Computed values

CaO₃ (space group #41) was studied in LDA, where its calculated minimum vertical band gap equals 2.277 eV.

BiLaCa₂O₆ (space group #12) was studied in r²SCAN, where its calculated minimum vertical band gap equals 2.308 eV.

Cs₃FrCl₄ (space group #65) was studied in HSEsol, where its calculated minimum vertical band gap equals 5.918 eV, its modulus of rigidity (Hill average) equals 6.64 GPa, its Hill-averaged Young's modulus equals 17.33 GPa, its Poisson's ratio (Hill) equals 0.305, its polycrystalline P-wave velocity equals 2.500 km s⁻¹ and its polycrystalline shear wave velocity equals 1.324 km s⁻¹.

ZrBa₂Li₂S₅ (space group #12) (+1% biaxial strain in the (001) plane, other dimensions held) was studied in GW (G₀W₀@r²SCAN), where its calculated minimum vertical band gap equals 2.684 eV.

Within M08-HX, AuAg₃TeSe (space group #146) (+0.8% biaxial strain in the (0001) plane) is found to have a calculated minimum vertical band gap of 4.129 eV.

Within ωB97X, GaSnNaF₆ (space group #143) (on the lattice of InSnGaF6) is found to have a calculated minimum vertical band gap of 10.40 eV.

Within rMGGAC, GaPtTa (space group #216) is found to have a calculated minimum vertical band gap of 1.328 eV.

scheelite-type CaMoO4 (space group I41/a) (+2% uniaxial strain along [001], other dimensions held) was studied in r²SCAN+rVV10, where its calculated minimum vertical band gap equals 3.767 eV. In experiments on unstrained CaMoO4 (tetragonal scheelite, I41/a), the band gap is 3.79 eV (powder, UV-vis diffuse reflectance).

La₂S₃ (space group #148) was studied in HSE, where its calculated minimum vertical band gap equals 3.580 eV. As measured, La2S3 (γ, Th3P4-defect structure, I-43d) has an optical gap of 2.9 eV.

Within sX-LDA, rock-salt CdS (+1% uniaxial strain along [110], other dimensions held) is found to have a calculated minimum vertical band gap of 2.114 eV. Measurements on unstrained CdS (hexagonal, P63mc) find a band gap of 2.42 eV.

SrSn2N2 (space group R-3m) (on the lattice of CaSn2N2) was studied in rev-vdW-DF2, where its calculated minimum vertical band gap equals 1.139 eV.

ZnTe (space group F-43m) (+0.5% uniaxial strain along [111]) was studied in LDA, where its calculated minimum vertical band gap equals 0.962 eV. Experiment gives unstrained ZnTe (zinc blende, F-43m) a band gap of 2.25 eV.

Within HSE, AlAgSiO₄ (space group #82) is found to have a calculated minimum vertical band gap of 4.572 eV.

Sr2AlAsO6 (space group Fm-3m) was studied in LDA, where its calculated minimum vertical band gap equals 1.143 eV.

ZnGeO3 (space group C2/m) (on the lattice of ZnSnO3) was studied in LDA, where its calculated minimum vertical band gap equals 0.780 eV.

Within GW (G₀W₀@r²SCAN), ordered Sn₀.₂₅Si₀.₇₅ (space group #59) is found to have a calculated minimum vertical band gap of 0.986 eV.

Within HSE06+D3(BJ), WOCl₄ (space group #2) is found to have a calculated minimum vertical band gap of 3.001 eV.

Al₂CO (space group #166) (at 6 GPa) was studied in HSE, where its calculated minimum vertical band gap equals 1.892 eV.

Al₃ScInN₅ (space group #160) was studied in optB88-vdW, where its calculated minimum vertical band gap equals 1.747 eV.

Within CAM-B3LYP+SOC, Cd₂SiO₄ (space group #122) is found to have a calculated minimum vertical band gap of 6.468 eV.

Within DD-r²SCANH, TiPtSi (space group F-43m) (at 6 GPa) is found to have a calculated minimum vertical band gap of 2.458 eV.

Within HSE, CsAlSi (space group P-6m2) (on the lattice of RbAlSi) is found to have a calculated minimum vertical band gap of 1.026 eV.

Ga2Al3P4As (space group Imm2) (+2.4% biaxial strain in the (010) plane, other dimensions held) was studied in HSE, where its calculated minimum vertical band gap equals 2.218 eV.

Al₂InNP₂ (space group #44) (at 8 GPa) was studied in vdW-DF3-opt2, where its calculated minimum vertical band gap equals 1.095 eV.